* (100)-oriented TaVSe4 surface (space group Cmmm), 8.7 Å slab: GGA-PBE E_vac − EF 5.2 eV
* (110)-oriented ZnCuPt2 surface (space group Fm-3m), 6.4 Å slab: GGA-PBEsol E_vac − EF 5.2 eV
* (100)-oriented ScLaSi surface (space group I4/mmm), 6.5 Å slab: GGA-PBE E_vac − EF 3.2 eV
* ThRu2Ge2 (space group I4/mmm), (100) surface, 4.2 Å film: GGA-PBEsol E_vac − EF 4.5 eV
* SnTiS2Se2 (space group Pm), two-dimensional structure, 3L: r²SCAN+D3(BJ)-ATM (remark: doubtful) E_vac − EF 6.1 eV
* Sc2InN3, film with its surfaces parallel to the (10-10) planes, ≈11-Å-thick layer, film plane {211} in the underlying cubic frame, outermost N exchanged for As: GGA-PBE E_vac − EF 4.0 eV
* NiAl (space group R-3m), (10-10) surface, 3.9 Å film: GGA-PBEsol E_vac − EF 4.5 eV; vs observed: NiAl (CsCl structure (B2), Pm-3m): work function = 4.81 eV ((110) face, photoemission low-energy cutoff)
* TiO2, film with its surfaces parallel to the (110) planes, ca. 12 Å thick, outermost oxygen exchanged for selenium: GGA-PBEsol E_vac − EF 4.4 eV
* FePd (space group R-3m), (11-20) surface, 9.5 Å film: GGA-PBEsol E_vac − EF 4.2 eV
* (0001)-oriented In2Pt3 surface (space group P6_3/mmc), 13.7 Å slab: GGA-PBE E_vac − EF 4.8 eV
* (110)-oriented Ru2NbTa surface (space group P4/mmm), 8.7 Å slab: r²SCAN E_vac − EF 4.7 eV
* (001)-oriented TiHfSi4 surface (space group P2/c), 8.4 Å slab: GGA-PBEsol E_vac − EF 4.2 eV
* Nb2PdS6 (space group C2/m), two-dimensional structure, 1 layer thick: DFT-LDA E_vac − EF 5.9 eV
* L10 PdPt (space group P4/mmm), (101) surface, 9.0 Å film: GGA-PBE E_vac − EF 5.5 eV
* LaSe, film with its surfaces parallel to the (001) planes, ca. 9 Å thick, outermost lanthanum exchanged for lutetium: GGA-PBE E_vac − EF 3.1 eV
* (010)-oriented NiCoB2 surface (space group Pmc2_1), 3.9 Å slab: DFT-LDA E_vac − EF 5.5 eV
* Pd2GeSi (space group Pmn21), (100) surface, 8.7 Å film: GGA-PBE E_vac − EF 4.6 eV
* NbWSe4 (space group Cm), sheet, 1 layer: PBE+D3(BJ) E_vac − EF 5.3 eV
* Ti2Te2P (space group R-3m), two-dimensional structure, 1 layer thick: DFT-LDA E_vac − EF 5.1 eV
* (001)-oriented B20 NiSi surface, 6.7 Å slab: DFT-LDA E_vac − EF 4.7 eV; vs observed: NiSi (Pnma): work function = 4.82 eV
* (010)-oriented AlAu surface (space group P2_1/m), 5.2 Å slab: DFT-LDA E_vac − EF 4.5 eV
* PtNiSi2 (space group Pmc21), (110) surface, 9.0 Å film: DFT-LDA E_vac − EF 5.0 eV
* (100)-oriented PdPtGeSi surface (space group Pmn2_1), 3.6 Å slab: GGA-PBEsol E_vac − EF 4.8 eV
* (11-20)-oriented WC-type NbN surface, 4.4 Å slab: GGA-PBEsol E_vac − EF 3.9 eV; vs observed: NbN (phase not stated): work function = 3.92 eV